Simulation summary

In the lab, Mg0.25Zn0.75O (alloy, wurtzite, P63mc) shows a band gap of 3.8 eV (film, 300 K, optical absorption). When MgZn₃O₄ (magnesium zinc oxide) in P4̄m2, tetragonal (+1% biaxial strain parallel to (001)) is calculated with N12-SX, the calculated lowest direct bandgap is 3.088 eV.
When SiGe in P4₃22, tetragonal (+2.4% axial strain in the [001] direction) is calculated with hybrid DFT (HSE06), the calculated lowest direct bandgap is 1.001 eV.
Experiment gives Si3N4 (P31c) an optical gap of 5.6 eV (powder, diffuse reflectance edge). We ran GW (G0W0 from r2SCAN) on alpha-Si₃N₄ and found that its calculated lowest direct bandgap is 6.624 eV.
We ran hybrid DFT (HSE06) on B2CSe in I-42d (on the lattice of B2CS) and found that its calculated lowest direct bandgap is 1.500 eV.
When BAl3Sb4 in R3m is calculated with HISS (remark: doubtful), the calculated lowest direct bandgap is 0.478 eV.
When LiCd₂GaS₄ (lithium cadmium gallium sulfide) in I4̄2m, tetragonal is calculated with hybrid DFT (HSE06), the calculated lowest direct bandgap is 3.073 eV.
When In3AlAs4 in P3m1 (+1.5% biaxial strain in the (0001) plane) is calculated with r2SCAN+D3(BJ)-ATM, the calculated lowest direct bandgap is 0.563 eV.
When AgLi₂LaP₂ (silver lithium lanthanum phosphide) in P3̄m1, trigonal is calculated with evGW0@r2SCAN, the calculated lowest direct bandgap is 0.703 eV.
In experiments on Al0.5In0.5N (alloy, wurtzite, P63mc), the optical gap is 2.56 eV (film, sputtered on sapphire, degenerate n-type 10^20-10^21 cm-3, Burstein-Moss shifted). We ran HSE06@PBE on InAlN₂ (indium aluminum nitride) in P3m1, trigonal (+0.5% axial strain in the [0001] direction) and found that its calculated lowest direct bandgap is 2.008 eV.
When ScPO₄ in Cmmm, orthorhombic (constrained to the ScSbO₄ lattice) is calculated with HSEsol, the calculated lowest direct bandgap is 1.691 eV.
When intermetallic Sr₂Sn in Fm3̄m, cubic is calculated with WC, the calculated lowest direct bandgap is 0.464 eV.
Experiment gives unstrained TaNO (C2/m) a smallest direct gap of 2.59 eV (powder, optical). We ran hybrid DFT (HSE06) on anatase-type TaNO (+1.5% equibiaxial strain in (001), other strain components zero) and found that its calculated lowest direct bandgap is 2.966 eV.
When α-MgSO₄ (at p = 5 GPa) is calculated with DFT (PBEsol), the calculated lowest direct bandgap is 6.071 eV.
When LuInV₂O₈ (lutetium indium vanadium oxide) in I4̄m2, tetragonal is calculated with hybrid DFT (HSE06), the calculated lowest direct bandgap is 4.285 eV.
In the lab, Al2S3 (P61) shows a band gap of 4.1 eV. We ran r2SCAN+rVV10 on Al₂S₃ (aluminum sulfide) in P3m1, trigonal and found that its calculated lowest direct bandgap is 2.788 eV.
When K₂SiH₆ in Fm3̄m, cubic is calculated with mBEEF, the calculated lowest direct bandgap is 3.165 eV.